GGA-PBEsol run on LuFe4Al8 intermetallic (I4/mmm, tetragonal) finished: length of lattice vector a = 8.566 angstrom, unit cell dimension c = 4.957 angstrom [experimental value: a = 8.726, c = 5.044 Å (diffraction)]